| formula | space group | system | method | remark | result | lab value |
|---|---|---|---|---|---|---|
| Ag2Ca4Ga (10-11) surface | R-3m | t_film = 4.4 Å | r²SCAN | - | vacuum work function 2.5 eV | - |
| BiGaTe2 | R-3m | - | HSE06 | - | theoretical largest gap near EF 0.399 eV; theoretical HOMO-LUMO gap 0.399 eV | - |
| Au3BaGe (100) surface | I4mm | t_film = 7.1 Å | r2SCAN+SOC | - | electronic density of states near the Fermi level (within about 0.2 eV) 0.424 states/eV per atom | - |
| BiSb3Se4Te2 | P1 | Sn substituting for Sb (site 2 of 3), 1 in 9 | HSE06+D3(BJ) | - | substitution energy E_sub -0.2 eV | - |
| Ir5InAl4 | P4/mmm | (101) surface, 8.8 Å film | HSE06 | doubtful: it includes the strain energy of another functional's geometry | surface formation energy 2.7 J m⁻² | - |
| Ba2MnO6W | I4/mmm | - | HSE06 | not the ground state | theoretical HOMO-LUMO gap 2.199 eV; largest atomic spin magnetic moment 4.387 Bohr magnetons | Ba2MnO6W (Fm-3m): ordered moment 4.5 μB (for Mn, give or take 0.1, at 2 K, by neutron diffraction, on a powder) |
| ScNiAlN | P4/nmm | (100) surface, 9.9 Å film | PBEsol | - | vacuum work function 3.7 eV | - |
| Li10CuAgO8 | C2/m | - | PBEsol+U+D3(BJ) | doubtful | directional harmonic mean hole mass ⟨1/mh*⟩⁻¹ 4.015 m_e | - |
| Hf4S2Se10TiZr | P1 | - | LDA | doubtful: it includes the strain energy of another functional's geometry | alloy formation enthalpy from the Cm parent compounds Hf2TiSSe5 and Hf2ZrSSe5 1.454 meV atom⁻¹ | - |
| AlO4W (010) surface | P21/c | t_film = 6.8 Å | r²SCAN | - | electronic density of states near the Fermi level (within about 0.2 eV) 0.430 states/eV per atom | - |
| La5SSe4 | I4/mmm | - | LDA | - | electronic density of states near the Fermi level (within about 0.2 eV) 0.511 states/eV per atom | - |
| scheelite-type KO4Ru | - | rubidium atom occupying a potassium lattice site, 1 out of 4 | PBEsol+DMFT | - | long-time d-shell moment in the paramagnet (maximum over sites) 0.590 Bohr magnetons; instantaneous d-shell moment (maximum over sites) 1.725 Bohr magnetons | - |
| AuSe4Y5 | I4/m | - | HSE06 | - | theoretical E_gap 0.0 eV | - |
| Co2Fe6N (101) surface | I4/mmm | t_film = 4.1 Å | PBEsol+DMFT | - | theoretical E_gap 0.0 eV | - |
| UAs2 | P4/nmm | (100) surface, 9.8 Å film | PBEsol | - | electronic density of states near the Fermi level (within about 0.2 eV) 1.925 states/eV per atom; spin polarization near the Fermi level 78.55 %; largest atomic spin magnetic moment 1.764 Bohr magnetons | - |
| Co3FeY2 (10-10) surface | P63/mmc | t_film = 4.4 Å | r²SCAN | - | vacuum work function 2.8 eV | - |
| Ti3Pd4Ag | Pmma | Au substituting for Pd (site 2 of 2), 1 in 16 | r2SCAN+D3(BJ)-ATM | - | electronic density of states near the Fermi level (within about 0.4 eV) 0.704 states/eV per atom; spin polarization near the Fermi level 18.22 %; M_tot per cell 7.506 Bohr magnetons; largest atomic spin magnetic moment 0.780 Bohr magnetons | - |
| La2AuZn4Al3 | P-4m2 | neutral Au-on-Zn antisite (site 1 of 3), 30-atom cell | mBEEF | - | electronic density of states near the Fermi level (within about 0.4 eV) 0.503 states/eV per atom | - |
| Al6As3P2Sb | P3m1 | neutral aluminum vacancy (site 5 of 6), 48 atoms/cell | PBEsol+SOC | doubtful: the moment doesn't fit the electron count, so bands are partly filled on this k-mesh | M_tot per cell 0.807 Bohr magnetons; largest atomic spin magnetic moment 0.240 Bohr magnetons; maximum magnitude of the site-projected orbital moment 0.002 Bohr magnetons | - |
| Ag2CuPS4 | Aem2 | - | PBEsol | - | electron band mass 0.19 m_e | - |
| La2N2Ni | I4/mmm | oxygen atom occupying a nitrogen lattice site, 1 out of 10 | OFR2 | doubtful: the average over energy may be far from the value at the Fermi level itself, and can even change the other way | electronic density of states near the Fermi level (within about 0.4 eV) 0.284 states/eV per atom | - |
| La2Sn2O7 | Fd-3m | - | HSE06 | - | theoretical largest gap near EF 4.479 eV; theoretical HOMO-LUMO gap 4.479 eV | band gap 4.3 eV (pyrochlore) |
| GaNbO6Sr2 | I4/m | - | MACE-MPA-0 (machine-learned potential) | without LO-TO splitting | highest phonon wavenumber at q = 0 (without LO–TO splitting) 762 1/cm | - |
| Pt5Se8Te2 | P3m1 | chlorine atom occupying a selenium lattice site (site 2 of 8), 1 out of 32 | r2SCAN+D3(BJ) | - | a-axis length 3.802 Å; c lattice constant 25.75 Å; average bond length at the dopant site (3 nearest neighbors) 2.593 Å; lattice volume change on a per-atom basis 0.444 % | - |
| NiO6V2 | Amm2 | - | PBEsol | - | wavenumber of the lowest-lying optical phonon at the Brillouin zone centre (negative if imaginary) -85.20 1/cm | - |
| HfO4Si | I41/amd | - | MACE-MPA-0 (machine-learned potential) | - | ΔHf -3.4 eV/atom | formation enthalpy -2050.6 kJ/mol (hafnon (zircon structure), 298 K, drop solution calorimetry) |
| Ba5Mg2Sr5 | C2/m | scandium atom occupying a strontium lattice site (13-fold site), 1 out of 15 | vdW-DF3-opt1 | doubtful: it includes the strain energy of another functional's geometry | substitution energy E_sub 1.1 eV | - |
| GaAl5P3Sb3 | Pmm2 | neutral Ga-on-P antisite (site 2 of 2), 24-atom cell | HLE16 | doubtful: the moment doesn't fit the electron count, so bands are partly filled on this k-mesh | M_tot per cell 1.777 Bohr magnetons; largest atomic spin magnetic moment 0.365 Bohr magnetons | - |
| AuBaGe (11-20) surface | P-6m2 | t_film = 4.4 Å | r2SCAN+SOC | - | vacuum work function 3.3 eV | - |
| YNi2Al2 | I4/mmm | - | HSE12s | - | electronic density of states near the Fermi level (within about 0.4 eV) 0.591 states/eV per atom | - |
| LaIn3Bi2 | C2/c | (001) surface, 9.2 Å film | r2SCAN+SOC | doubtful: it includes the strain energy of another functional's geometry | surface formation energy 0.3 J m⁻² | - |
| Mg2Sc2Zr | I4/mmm | - | LDA | doubtful: it includes the strain energy of another functional's geometry | ΔHf 0.0 eV/atom | - |